Calculations on Hf2TiS3 in P-62c, No. 190 with PBEsol yield a volume of 16 Å³ per atom. With PET-OMat-S (machine-learned potential), we obtain for TaPdZn2 in P4/mmm a Voigt–Reuss–Hill shear modulus of 49.69 GPa, an E_Hill of 133.8 GPa, a C11 of 212.7 GPa, a C12 of 111.7 GPa, a C13 of 130.1 GPa and a C33 of 151.0 GPa. Calculations on Li2AuIn in F-43m, No. 216 with HISS yield a volume of 17 Å³ per atom. Experimentally, it has a volume of 16.90 Å³/atom (diffraction). Calculations on calcium fluorotitanate in Fm-3m, No. 225 (uniaxial strain ε = +2% along [110]) with N12 yield a mean high-frequency relative permittivity of 2.079 and a n_avg (long-wavelength limit, mean over directions) of 1.442.